With HSE06, we obtain for a substitutional Ta impurity at the Ba site (TaBa) in rhombohedral BaBiO3 (1 in every 8 substituted) a computed max. energy gap near E_F of 0.543 eV and a computed E_LUMO − E_HOMO of 0.000 eV.
Calculations on a substitutional Cu impurity at the Zn site (CuZn) in Rb3ZnH5 [I4/mcm, tetragonal] (1 in every 4 substituted) with SOGGA (remark: doubtful: the cell's symmetry or starting geometry may have kept it from a lower structure) yield a computed max. energy gap near E_F of 2.942 eV and a computed E_LUMO − E_HOMO of 0.000 eV.
With HISS, we obtain for a substitutional Zr impurity at the Ti site (ZrTi) in TiSn2S2Se4 [P-3m1, trigonal] (1 in every 4 substituted) a computed max. energy gap near E_F of 0.917 eV and a computed E_LUMO − E_HOMO of 0.917 eV.
Calculations on Sb2SeTe2 [P-1, triclinic] with HISS+SOC yield a computed max. energy gap near E_F of 0.223 eV and a computed E_LUMO − E_HOMO of 0.223 eV. Measurements on Sb2SeTe2 (alloy, R-3m) find a band gap of 0.38 eV (4.2 K, infrared transmission).
With HSE06, we obtain for a neutral Ga-on-Al antisite (site 5 of 5) in GaAl5P2As4 [P3m1] (48-atom cell) a computed max. energy gap near E_F of 2.031 eV and a computed E_LUMO − E_HOMO of 2.031 eV.
Calculations on a substitutional Al impurity at the Zn site (AlZn) (site 4 of 5) in ordered ZnS0.625Se0.375 [Pmm2, orthorhombic] (1 in every 16 substituted) with HSE06 yield a computed max. energy gap near E_F of 2.316 eV and a computed E_LUMO − E_HOMO of 0.000 eV.
Calculations on a neutral Ti antisite on the In site (TiIn) (site 1 of 2) in CaIn2TiO6 [R3, rhombohedral] (40-atom host supercell) with OFR2 yield a computed max. energy gap near E_F of 2.911 eV and a computed E_LUMO − E_HOMO of 0.000 eV.
With DD-RSH-CAM, we obtain for a neutral Cs vacancy in CsAgO [I4/mmm] (36-atom cell) (remark: doubtful) a computed max. energy gap near E_F of 2.196 eV.
Calculations on Ag4Zn2Sn2S2Te5I [P1, triclinic] (dopants close together) with HSE06 yield a computed max. energy gap near E_F of 0.717 eV and a computed E_LUMO − E_HOMO of 0.717 eV.
Calculations on Zn substituting for B (next to 1 F and 3 O) in BiB2O4F [P32] (1 in 6) with HSE06 yield a computed max. energy gap near E_F of 3.311 eV, a computed E_LUMO − E_HOMO of 1.770 eV, a M_tot per cell of 1 μB and a largest on-site spin moment of 0.569 μB. In experiments on undoped BiB2O4F (P32), the band gap is 4.43 eV (powder, 295 K, UV-Vis diffuse reflectance).
Calculations on Ba substituting for K in Cs2KRhCl6 [Fm-3m] (1 in 4) with LDA yield a computed max. energy gap near E_F of 1.156 eV and a computed E_LUMO − E_HOMO of 0.000 eV.
Calculations on a substitutional Au impurity at the Mg site (AuMg) in B1 MgO (1 in every 16 substituted) with GGA-PBEsol yield a computed max. energy gap near E_F of 1.491 eV and a computed E_LUMO − E_HOMO of 0.471 eV. Experiment gives undoped MgO (Fm-3m) a band gap of 7.8 eV (direct).
With HSE06, we obtain for a substitutional Mg impurity at the Na site (MgNa) (site 2 of 2) in Na2CaSnBr6 [R3, rhombohedral] (1 in every 6 substituted) a computed max. energy gap near E_F of 2.224 eV, a computed E_LUMO − E_HOMO of 1.734 eV, a M_tot per cell of 1 μB and a largest on-site spin moment of 0.398 μB.
With HSE06, we obtain for PbCd5S6 [Pm, monoclinic] a computed max. energy gap near E_F of 2.142 eV and a computed E_LUMO − E_HOMO of 2.142 eV.
Calculations on a substitutional S impurity at the O site (SO) (site 3 of 9) in K3TaNb2O9 [Pm, monoclinic] (1 in every 18 substituted) with SCAN yield a computed max. energy gap near E_F of 1.472 eV and a computed E_LUMO − E_HOMO of 1.472 eV.
With r²SCAN, we obtain for a substitutional Cl impurity at the O site (ClO) (site 5 of 8) in Mg2Sc3GaO8 [Cm, monoclinic] (1 in every 16 substituted) a computed max. energy gap near E_F of 3.858 eV and a computed E_LUMO − E_HOMO of 0.000 eV.
With MS-B86bl, we obtain for InAl2As3 [Cc, monoclinic] a computed max. energy gap near E_F of 1.569 eV and a computed E_LUMO − E_HOMO of 1.569 eV.
With CAM-B3LYP, we obtain for a neutral Bi antisite on the Se site (BiSe) (next to 6 Sb) in BiSb5Se3Te6 [P3m1, trigonal] (45-atom host supercell) a computed max. energy gap near E_F of 0.460 eV and a computed E_LUMO − E_HOMO of 0.000 eV.
Calculations on CdTiO3 [Pmc21, orthorhombic] with PBEsol0 yield a computed max. energy gap near E_F of 4.676 eV and a computed E_LUMO − E_HOMO of 4.676 eV. When CdTiO3 (Pnma) is measured, the band gap is 2.8 eV (powder, diffuse reflectance).
With MN12-SX, we obtain for Cd substituting for Mg in chalcopyrite MgSiP2 [I-42d] (1 in 16) a computed max. energy gap near E_F of 2.026 eV and a computed E_LUMO − E_HOMO of 2.026 eV. As measured, undoped MgSiP2 (I-42d) has a band gap of 2.2 eV.
With GGA-PBEsol, we obtain for Sc5AgSe8 [I-4m2] a computed max. energy gap near E_F of 1.102 eV and a computed E_LUMO − E_HOMO of 1.102 eV.
With GGA-PBEsol, we obtain for RuAsTe [P-1, triclinic] a computed max. energy gap near E_F of 0.873 eV and a computed E_LUMO − E_HOMO of 0.873 eV.
Calculations on the neutral Zn vacancy (VZn) (site 4 of 7) in HgZn7S4Te4 [P3m1, trigonal] (48-atom host supercell) with HSE06 yield a computed max. energy gap near E_F of 0.565 eV and a computed E_LUMO − E_HOMO of 0.000 eV.
Calculations on VSe [Cmcm, orthorhombic] with HSE12 yield a computed max. energy gap near E_F of 3.093 eV, a computed E_LUMO − E_HOMO of 3.093 eV and a largest on-site spin moment of 2.593 μB.
Calculations on a substitutional Zn impurity at the Mg site (ZnMg) in MgTiF6 [Fm-3m, cubic] (1 in every 4 substituted) with HSE06 yield a computed max. energy gap near E_F of 6.478 eV and a computed E_LUMO − E_HOMO of 6.478 eV.
With HSE06, we obtain for a substitutional Te impurity at the As site (TeAs) in Ba2Ca2As2O [I4/mmm, tetragonal] (1 in every 10 substituted) a computed max. energy gap near E_F of 1.090 eV and a computed E_LUMO − E_HOMO of 0.000 eV.
With DSH, we obtain for Bi2O2Se [I4/mmm, tetragonal] a computed max. energy gap near E_F of 1.126 eV and a computed E_LUMO − E_HOMO of 1.126 eV.
With DD-r2SCANH, we obtain for Sc2Se3 [C2/c, monoclinic] a computed max. energy gap near E_F of 1.509 eV and a computed E_LUMO − E_HOMO of 1.509 eV. In experiments on Sc2Se3 (Fddd), the band gap is 2.13 eV.
With r2SCAN+D4, we obtain for Rb2Cu2STe [Amm2, orthorhombic] a computed max. energy gap near E_F of 1.642 eV and a computed E_LUMO − E_HOMO of 1.642 eV.
Calculations on a substitutional Be impurity at the Bi site (BeBi) in rhombohedral BiFeO3 (1 in every 8 substituted) with mBJ yield a computed max. energy gap near E_F of 1.699 eV and a computed E_LUMO − E_HOMO of 0.000 eV.
Calculations on a substitutional Mg impurity at the Fe site (MgFe) in Rb3FeO3 [C2/m, monoclinic] (1 in every 6 substituted) with r2SCAN+rVV10 (remark: doubtful) yield a computed max. energy gap near E_F of 1.304 eV.
Calculations on the neutral O vacancy (VO) (site 3 of 6) in MgZnSn3O8 [Cm, monoclinic] (26-atom host supercell) with GGA-PBEsol yield a computed max. energy gap near E_F of 1.433 eV and a computed E_LUMO − E_HOMO of 1.433 eV.